Simulation summary

r²SCAN run on Cu2O3 (space group Fdd2) finished: volume = 9.8 A^3/atom
r2SCAN+rVV10 run on K₇BaFe₈Se₈S₈ (space group P-4m2, #115) finished: volume = 23.6 A^3/atom
r2SCAN+rVV10 run on cubic NiS₂ finished: volume = 15.1 A^3/atom; vs experiment: volume 15.24 Å³/atom (135 K, diffraction)
r²SCAN run on Lu₂CoRu₃ (space group R-3m, #166) finished: volume = 16.4 A^3/atom